Task: estimate the DFT (PBE) result for Ge1 Ni2 Si1 in Pmm2, No. 25.
Answer: calculated E_gap 0.0 eV

Q: What does DFT (LDA) give for Ba1 Hf1 O6 Sn1 Sr1 in P4mm, No. 99 (1 + 1 superlattice)?
A: The calculated E_gap is 2.8 eV.

Q: What does PBE0 give for S4 Sn1 Ti1 in P3m1, No. 156?
A: The calculated E_gap is 1.9 eV.

Q: What does DFT (PBEsol) give for Ag1 Pt1 in Pmmn, No. 59 (2 + 2 superlattice)?
A: The calculated E_gap is 0.0 eV.

Task: estimate the HSE06@PBE result for K2 Nb1 O6 Ta1 in Fm-3m, No. 225 (1 + 1 superlattice).
Answer: calculated E_gap 3.6 eV
Experimentally, KTa0.5Nb0.5O3 (alloy) has a band gap of 3.6 eV.

Q: What does HSE06@PBE give for an ultrathin sheet of Cd1 I2 (two layers, turned 180°, I over a deeper I)?
A: The calculated E_gap is 3.2 eV.

Q: What does DFT (PBE) give for In1 N2 Sc1 in P3m1, No. 156 (3 + 3 superlattice)?
A: The calculated E_gap is 0.9 eV.

Q: What does DFT (r2SCAN) give for a sheet of PtSe2 (two layers, turned 180°, Se over a deeper Se)?
A: The calculated E_gap is 0.6 eV.

Q: What does GLLB-SC give for Mo1 S2 Se2 W1 in P3m1, No. 156 (2 + 2 superlattice)?
A: The calculated E_gap is 1.0 eV.
As measured, Mo1 S2 Se2 W1 (alloy, P63/mmc) has an optical gap of 1.74 eV (nanostructure, UV-Vis absorbance).

Q: What does TASK give for As1 Mg3 Sb1 in P2/m, No. 10 (1 + 1 superlattice)?
A: The calculated E_gap is 1.8 eV.

Task: estimate the PW91 result for an ultrathin sheet of Se2 W1 (two layers, turned 180°, Se over Se).
Answer: calculated E_gap 1.5 eV

Task: estimate the PBE+D3(BJ) result for WSeS in P-3m1 (4 + 4 superlattice).
Answer: calculated E_gap 0.9 eV
When WSeS (P3m1) is measured, the optical gap is 1.9 eV (film, 1 layer, 0 K, photoluminescence).

Q: What does DFT (PBEsol) give for Cd3STe2 in Imm2?
A: The calculated E_gap is 0.5 eV.

Task: estimate the revPBE+D3(BJ)+U result for Ba1 F1 N1 Zn1 in P4/nmm, No. 129.
Answer: calculated E_gap 1.9 eV

Q: What does PW91 give for Co2 Ir2 Pt1 Ru1 in Pm, No. 6 (1 + 1 superlattice)?
A: The calculated E_gap is 0.0 eV.

Task: estimate the PBEsol+D3 result for LaGaO3 in Pm-3m.
Answer: calculated E_gap 3.3 eV
As measured, LaGaO3 (orthorhombic perovskite, Pnma) has a band gap of 4.4 eV.

Q: What does DFT (LDA) give for Al2 O3 in Cmc21, No. 36?
A: The calculated E_gap is 4.1 eV.
In the lab, Al2 O3 (phase not stated) shows a band gap of 8.8 eV (approximate).

Q: What does DFT (PBEsol) give for an ultrathin sheet of Hf1 Te2 (two layers, parallel, Te over Te)?
A: The calculated E_gap is 0.0 eV.

Q: What does DFT (PBE) give for CaCdAsH in P4/mmm (1 + 1 superlattice)?
A: The calculated E_gap is 0.0 eV.

Task: estimate the r2SCAN+D4 result for Al1 In3 P4 in Amm2, No. 38.
Answer: calculated E_gap 1.4 eV
As measured, Al1 In3 P4 (alloy, P63mc) has a band gap of 2.05 eV (nanostructure, 300 K, cathodoluminescence).

Task: estimate the r2SCAN+D3(BJ) result for an ultrathin sheet of Ga1 Sb1 (two layers, parallel, Sb over Sb).
Answer: calculated E_gap 0.0 eV

Q: What does DFT (LDA) give for an ultrathin sheet of Ge1 Sc2 Se2 Te2 (two layers, turned 180°, Se over Se)?
A: The calculated E_gap is 0.0 eV.

Task: estimate the PBE+D3 result for an ultrathin sheet of Cd2 Cl1 P1 (two layers, turned 180°, Cd over Cd).
Answer: calculated E_gap 0.0 eV

Q: What does GW (G0W0 from PBE) give for Hf1 S1 Se1 in P3m1, No. 156 (1 + 1 superlattice)?
A: The calculated E_gap is 1.2 eV.

Task: estimate the DFT (PBEsol) result for P1 Ru2 Si1 in Pmc21, No. 26.
Answer: calculated E_gap 0.0 eV

Q: What does PBE0 give for Zn2SeTe in Pmn21?
A: The calculated E_gap is 2.6 eV.
In experiments on ZnSe0.5Te0.5 (alloy, F-43m), the band gap is 2.3 eV.

Task: estimate the DFT (r2SCAN) result for an ultrathin sheet of Sb2 Se2 Te1 (two layers, parallel, Se over Se).
Answer: calculated E_gap 0.5 eV

Q: What does B3LYP give for Mo1 S4 W1 in P-6m2, No. 187?
A: The calculated E_gap is 1.8 eV.
Experimentally, Mo1 S4 W1 (alloy, P63/mmc) has a band gap of 1.4 eV (photoluminescence at ambient conditions).

Task: estimate the AM05 result for Ag1 F1 Li1 in C2/m, No. 12 (2 + 2 superlattice).
Answer: calculated E_gap 0.0 eV

Q: What does GFN1-xTB (tight binding) give for MoWSSe3 in P3m1 (2 + 2 superlattice)?
A: The calculated E_gap is 0.8 eV.

Task: estimate the PBEsol+D3 result for an ultrathin sheet of Cd1 Cl2 (two layers, parallel, Cl over Cd).
Answer: calculated E_gap 3.7 eV

Task: estimate the hybrid DFT (HSE06) result for an ultrathin sheet of Pb1 Se1 (two layers, turned 180°, Pb over Pb).
Answer: calculated E_gap 0.7 eV